Computed values

| formula | symmetry | case | functional | remark | result | expt. |
|---|---|---|---|---|---|---|
| TiBr2 (titanium dibromide) | - | two-dimensional crystal, +2.4% uniaxial strain along the shortest lattice vector | r²SCAN | - | in-plane transverse strain -0.362 % | - |
| Cd6S2Se3Te | P31m | +2.4% axial strain in the [0001] direction | WC | - | calculated energy band gap 0.60 eV | - |
| cinnabar (mercuric sulfide) | - | - | LDA | - | directional harmonic mean hole mass ⟨1/m_h*⟩⁻¹ 1.200 m0; modulus of rigidity (Hill average) 18.66 GPa; polycrystalline Young's modulus (Hill) 48.36 GPa; elastic stiffness c11 60.48 GPa; elastic stiffness c12 20.52 GPa | C11 35 GPa (α (cinnabar)), C12 7.02 GPa (α (cinnabar), single crystal, constant electric field) |
| LaCeNiO4 | I4mm | -1.5% biaxial strain in the (001) plane | GGA-PBE | doubtful | out-of-plane strain normal to (001) 1.132 % | - |
| Rb4SnO4 | P-1 | +1% axial strain in the [100] direction | GGA-PBE | - | m_e* 0.40 m0 | - |
| rutile germanium oxide | - | under biaxial strain of +1.5% in the (001) plane | GGA-PBE | - | lowest optical phonon frequency at Γ (imaginary shown as negative) 156.8 1/cm | - |
| PbCdF4 | P4/mmm | - | GGA-PBE | - | cell parameter a 4.026 angstrom; cell parameter along the c axis 5.819 angstrom; crystallographic density D_x 6.965 g/cm^3; ⟨d_NN⟩ 2.443 angstrom | - |
| AlYLu2O6 | R32 | - | MACE-MPA-0 (machine-learned potential) | without LO-TO splitting | top zone-centre optical mode 701 1/cm | - |
| BiTe (bismuth monotelluride) | P63/mmc | hexagonal wurtzite as starting point | PBE+D3(BJ) | doubtful | electronic density of states near the Fermi level (within about 0.2 eV) 0.827 states/eV per atom | - |
| BaSnHf2O6 | Pmm2 | under biaxial strain of -0.8% in the (001) plane | r²SCAN | - | E_strained − E_unstrained 1.813 meV per atom; average in-plane stress (σ_xx + σ_yy)/2 (tensile > 0) -2.353 GPa | - |
| B2 CoFe | Pm-3m | - | r2SCAN+rVV10 | - | bulk elastic modulus 203 GPa | bulk modulus 188 GPa (300 K) |
| AlN (aluminum nitride) | Fm-3m | +2% axial strain in the [111] direction | MEAM (force field) | - | lowest optical phonon frequency at Γ (imaginary shown as negative) 403.9 1/cm | - |
| rocksalt yttrium arsenide | - | - | TPSS | - | calculated energy band gap 0.00 eV | - |
| TbPtNiSi2 | P4/nmm | - | GGA-PBE | - | E_f -0.97 eV/atom | - |
| PdPb4 | Ccce | +1% axial strain along [010] at fixed cross-section | MACE-MPA-0 (machine-learned potential) | - | E_strained − E_unstrained 0.418 meV per atom; uniaxial normal stress (compression negative) 0.462 GPa | - |
| InSbSe3 | - | two-dimensional crystal | GGA-PBE | doubtful | E_vac − E_CBM 4.90 eV | - |